DFT results

Crystal & Space group & System & Functional & Remark & Result & lab value \\
\hline
β-gallium(III) selenide(1 3 $\bar{3}$) surface & Cc & - & DFT (r2SCAN) & - & specific surface energy 0.5 J/m^2 & - \\
MgMn$_{5}$O$_{8}$ & I$\bar{4}$m2 & u: 3.0, double counting: following, bands: pbesol, kelvin: 600 & PBEsol+DMFT at 600 K with U = 3 eV, paramagnetic & - & E$_{g}$ (DMFT, paramagnetic) 1.44 eV; largest long-time local moment (z component, paramagnetic DMFT) 4.70 Bohr magnetons; maximum DMFT instantaneous local moment √⟨m_z²⟩ 4.73 Bohr magnetons & - \\
MoFeP & Pnma & - & BEEF-vdW & the magnetic order is undecided & maximum local magnetic moment 0.19 Bohr magnetons; saturation magnetization 0.00 T; absolute DOS spin polarization at E$_{F}$ 0.00 %; E(lowest non-FM order) − E(FM) -1 meV per magnetic atom & - \\
Nb$_{4}$CoSi & P4/mcc & - & DFT (PBEsol) & - & calculated VBM–CBM gap 0.0 eV & band gap = 0 eV (a metal, no gap) \\
Ba2Sb2O7 & Imma & - & DFT (r2SCAN) & - & ε$_{∞}$ (r2SCAN) 3.99 & - \\
Fe3Pd5 & Cmmm & - & DFT (r2SCAN) & - & bulk modulus K 180 GPa & - \\
nickel hydrazinium sulfate & P$\bar{1}$ & - & r2SCAN+rVV10 & - & ΔH$_{f}$ -0.9 eV/atom & - \\
Ba$_{2}$CoSi$_{2}$O$_{7}$ & C2/c & - & r2SCAN+U & - & shear modulus of elasticity 33 GPa; Young's modulus (Y) 88 GPa & - \\